First-principles data

| Formula | Space group | Case | Method | Remark | Result | measured |
|---|---|---|---|---|---|---|
| Pt3SSe5 | - | sheet, on the lattice of Sn3SSe5 | DFT (PBEsol) | doubtful | ionization potential (IP) 5.86 eV | - |
| HfAl | No. 187 | - | DFT (PBE) | - | density of states within about 0.2 eV of the Fermi energy 1.114 states/eV per atom; mean carrier speed at the Fermi energy 3.717 10⁵ m/s | - |
| HfPtS2Se2 | No. 6 | [010] axis strained uniaxially by -1% | GW (G0W0@PBE) | - | theoretical E_g (direct) 1.303 eV | - |
| ZrNb3 | No. 65 | -2.4% isotropic strain within the (001) plane | DFT (PBEsol) | - | first-shell Zr bond distance (max.) 3.464 angstrom; strain component in the direction normal to (001) 3.533 % | - |
| Ge3Sn2C3 | No. 156 | - | DFT (PBE) | - | density of states within about 0.2 eV of the Fermi energy 0.313 states/eV per atom | - |
| Ca4V2O7 | Cmce | - | r2SCAN meta-GGA | - | net magnetic moment μ 0.00 Bohr magnetons per atom | - |
| gamma-CuTi-type ZrAg | - | -0.5% isotropic strain within the (100) plane | EAM (force field) | - | atomic volume 20.3 Å3/atom | unstrained ZrAg (P4/nmm): volume = 19.85 Å³/atom (diffraction) |
| Cr4GaTlC2 | No. 187 | - | DFT (PBEsol) | - | volumetric mass density 8.960 g/cm^3; mean nearest-neighbour (NN) spacing 2.155 angstrom; a-axis lattice constant 2.928 angstrom; c-axis length 12.63 angstrom; ⟨d_NN⟩ (Tl site, 12-fold coordination) 2.903 angstrom | - |
| TaSbBr | - | nanosheet, constrained to the TaAsBr lattice | DFT (PBE) | without LO-TO splitting | highest phonon wavenumber at q = 0 (without LO–TO splitting) 203 cm-1 | - |
| Sc2PBr | No. 123 | at 12 GPa | RPBE | - | atomic volume 17.1 Å3/atom | - |
| W2CoPt | No. 25 | - | r2SCAN meta-GGA | - | E_form 0.02 eV per atom | - |
| CsAsF6 | No. 148 | - | DFT-LDA | - | theoretical E_g (direct) 5.629 eV | - |
| HfF4 | No. 13 | - | rev-vdW-DF2 | - | atomic volume 11.8 Å3/atom | HfF4 (C2/c): volume = 11.89 Å³/atom (diffraction) |
| SnTe | No. 194 | - | HSE06@PBE | - | theoretical bandgap energy 0.69 eV | SnTe (Fm-3m): band gap = 0.2 eV |
| BaGeO3 | No. 186 | - | MACE-MPA-0 (machine-learned potential) | without LO-TO splitting | highest phonon wavenumber at q = 0 (without LO–TO splitting) 628 cm-1 | - |
| W2Re2SSe7 | No. 6 | - | r2SCAN+rVV10 | - | density of states within about 0.4 eV of the Fermi energy 0.364 states/eV per atom | - |
| ScNiZn2 | No. 225 | constrained to the TiNiZn2 lattice | DFT (PBEsol) | - | density of states within about 0.2 eV of the Fermi energy 0.419 states/eV per atom; mean carrier speed at the Fermi energy 5.331 10⁵ m/s; largest on-site spin moment 0.000 μB | - |
| PbSi5N8 | No. 6 | - | GFN1-xTB (tight binding) | without LO-TO splitting | highest phonon wavenumber at q = 0 (without LO–TO splitting) 969 cm-1 | - |
| InGa5As6 | No. 156 | [0001] axis strained uniaxially by -2% | MACE-MPA-0+D3(BJ) (machine-learned potential) | - | E(ε) − E(0) 4.058 meV/atom; tension-positive uniaxial stress -2.741 GPa | - |
| SnGeO4 | P21/c | - | rigid-ion Morse (force field) | - | atomic volume 10.6 Å3/atom | - |
| EuSrTi2O6 | No. 123 | - | MACE-MPA-0 (machine-learned potential) | - | arithmetic mean of the Voigt and Reuss shear moduli 104.9 GPa; VRH Young's modulus 262.8 GPa; second-order elastic constant C11 318.6 GPa; second-order elastic constant C12 107.0 GPa; second-order elastic constant C13 105.9 GPa; second-order elastic constant C33 317.2 GPa | - |
| rocksalt YS | No. 225 | - | DFT-LDA | - | density of states within about 0.2 eV of the Fermi energy 0.415 states/eV per atom; mean carrier speed at the Fermi energy 9.550 10⁵ m/s | - |
| IrCo | No. 166 | - | PET-OMat-S (machine-learned potential) | - | atomic volume 12.9 Å3/atom | - |
| CaAg | No. 63 | -0.5% isotropic strain within the (001) plane | DFT (PBE) | - | atomic volume 27.2 Å3/atom | unstrained CaAg (Cmcm): volume = 27.22 Å³/atom (diffraction) |
| MoS2 | - | sheet, -0.8% biaxial strain in its plane | r2SCAN meta-GGA | - | CBM depth below vacuum 4.31 eV | - |
| double perovskite Ba2FeMoO6 | Fm-3m | at 6 GPa | DFT (PBEsol) | - | net magnetic moment μ 0.40 Bohr magnetons per atom | Ba2FeMoO6 (Fm-3m) at ambient pressure: saturation moment per atom = 0.36 μB (powder, SQUID magnetometry) |
| Y6AlN7 | No. 12 | - | SevenNet-l3i5 (machine-learned potential) | - | bulk modulus B 156 GPa | - |
| MgZnO2 | No. 166 | - | PBE+U+D3(BJ)-ATM | - | static dielectric constant ε_0 16.5 | - |
| In4Bi3Sb | P-43m | - | HSE06 hybrid DFT | - | theoretical bandgap energy 0.00 eV | - |
| Mn3Ni3SbP2 | No. 174 | - | DFT-LDA | - | theoretical bandgap energy 0.00 eV | - |
| W3GeSi5 | No. 42 | at 4 GPa | DFT-LDA | doubtful | density of states within about 0.2 eV of the Fermi energy 0.092 states/eV per atom | - |
| PtSe2 | - | nanosheet, in-plane uniaxial ε = -1.2%, ⊥ shortest lattice translation | DFT (PBE) | - | E(ε) − E(0) 1.342 meV/atom; 2D uniaxial stress σ (positive in tension) -0.794 N/m; reciprocal of the direction-averaged inverse hole effective mass 3.135 m0 | - |